formula	symmetry	system	functional	remark	result	measured
AgAlO2	Pna2_1	uniaxial [001] strain of +4.5%	r2SCAN meta-GGA	without LO-TO splitting	highest phonon wavenumber at q = 0 (without LO–TO splitting) 841 cm⁻¹	unstrained AgAlO2 (3-layer polytype, R-3m): highest zone-centre phonon 711 cm⁻¹ (powder, Raman)
K5AuI4	I4/mmm	-	r2SCAN meta-GGA	-	frequency of the lowest Γ-point optical mode (negative values denote imaginary frequencies) 16.46 cm⁻¹; average ε∞ 2.909; n_avg (long-wavelength limit, mean over directions) 1.706; extraordinary minus ordinary refractive index -0.008	-
WMo2	Fmmm	-	TM	-	average DOS within approximately ±0.4 eV of the Fermi level 0.575 states/eV per atom	-
VNO5	P4/nmm	-	evGW0@r²SCAN	-	calculated smallest valence-to-conduction band gap at the same k-point 3.844 eV	-